Crystal; Symmetry; Case; Method; Remark; Result; lab value
Be17Ca12O29(311) slab; F-43m; -; DFT (r2SCAN); may be polar; surface energy σ 1.58 J/m2; -
TlSb (thallium antimonide); C2/m; -; r2SCAN+rVV10; -; total magnetic moment per atom 0.00 μ_B/atom; -
MgBa7As16S32; P1; -; HSEsol; -; formation energy from the elements -0.76 eV per atom; -
Ca2FeN2; C2/m; (20-1) surface; DFT (r2SCAN); -; ionisation energy 2.16 eV; -
Ta16SnNi7O48; P-1; -; r2SCAN+U; -; B_0 187 GPa; -
Sr4In2N; I41/amd; -; DFT (r2SCAN); -; "modulus of elasticity in shear 26 GPa; Young's modulus (Y) 62 GPa"; -
Li2MnBr6; R-3; -; r2SCAN+rVV10; -; theoretical E_gap 0.94 eV; -
MnFeAl; P63/mmc; (21-30) surface; DFT (r2SCAN); perhaps lowered by a distortion; surface energy σ 2.05 J/m2; -
AlScMgO4; P2/m; -; DFT (r2SCAN); -; B_0 179 GPa; AlScMgO4 (rhombohedral YbFe2O4-type layered, R-3m): bulk modulus = 143 GPa (300 K, high-pressure synchrotron powder XRD)
sodalite-type C4A3; -; -; hybrid DFT (HSE06); -; "theoretical E_g^dir 5.58 eV; theoretical density 2.59 g/cm3; energy relative to the most stable decomposition products 19 meV/atom"; density = 2.5 g/cm³ (sodalite type, single crystal, directly measured density)
K2Cu2ThS4; C2/m; -; DFT (r2SCAN); -; high-frequency dielectric constant ε_∞ (r2SCAN) 5.34; -
Rh16Pt7Ge; Cm; (110) surface; DFT (r2SCAN); -; surface energy σ 2.32 J/m2; -
Ba2Zn2P2O11Te; P2_1/c; -; hybrid DFT (HSE06); -; theoretical E_gap 5.63 eV; -
Ca2Cu3Zn2; Cmcm; -; r2SCAN+rVV10; -; formation energy from the elements -0.14 eV per atom; -
Ca2Bi2Te5; P-3m1; (0001) surface; r2SCAN+rVV10; -; surface energy σ 0.15 J/m2; -
Al6PdMg(102) slab; P4/mmm; -; DFT (r2SCAN); -; work function 4.45 eV; -
Mo3Ta5; P4/mmm; -; DFT (r2SCAN); -; formation energy from the elements -0.17 eV per atom; -
Al2Pd3Hf3; Cmcm; -; DFT (r2SCAN); -; "mean surface energy of the equilibrium morphology 1.678 J/m2; fractional area of the dominant set of symmetry-equivalent faces on the Wulff polyhedron 23 %; flatness of the equilibrium crystal shape 1.03; equilibrium crystal shape (ECS) elongation 1.06; sphericity of the Wulff shape 0.96; E_f of a 5 nm nanoparticle -0.403 eV per atom"; -
In5Se8(100) slab; F-43m; -; r2SCAN+rVV10; -; surface energy σ 0.24 J/m2; -
Sr3ZnO; Pm-3m; -; DFT (r2SCAN); -; B_0 37 GPa; -
CuMg3Sc4(110) slab; P4/mmm; -; DFT (PBEsol); -; work function 3.50 eV; -
Zn4Fe4Rh3SbO16; C2/m; -; hybrid DFT (HSE06); -; theoretical E_gap 1.12 eV; -
NbCaF6(100) slab; R-3m; -; DFT (r2SCAN); -; surface energy σ 0.27 J/m2; -
Zr2SiAs3; P-4m2; -; DFT (PBEsol); -; "theoretical density 6.69 g/cm3; energy relative to the most stable decomposition products -7 meV/atom; D(E_F) 0.27 per eV per atom"; -
BaTeS3(011) slab; Pnma; -; r2SCAN+rVV10; about 0.7 eV more on a face of like energy; "electron affinity (semilocal DFT) 2.85 eV; semilocal ionization energy 4.97 eV"; -
Al15Mg2Ba2; R-3m; -; r2SCAN+rVV10; -; formation energy from the elements -0.13 eV per atom; -
CdAs2 (cadmium diarsenide); I4_122; -; hybrid DFT (HSE06); -; total magnetic moment per atom 0.00 μ_B/atom; -
Mg8Hg7GeSi16As32; I-4; -; r2SCANh; -; volume per atom 23.6 Å3/atom; -
AgIr3La6; P2_1/m; -; r2SCAN+rVV10; -; volume per atom 29.7 Å3/atom; -
Sc4BSe3; Cmmm; -; r2SCAN+rVV10; -; total magnetic moment per atom 0.00 μ_B/atom; -
Fe4Pt; I4/m; interstitial O; DFT (r2SCAN); with a doubt in its output; interstitial oxygen binding energy 0.86 eV; -
TiYSi; P4/nmm; -; r2SCAN+rVV10; -; volume per atom 20.5 Å3/atom; -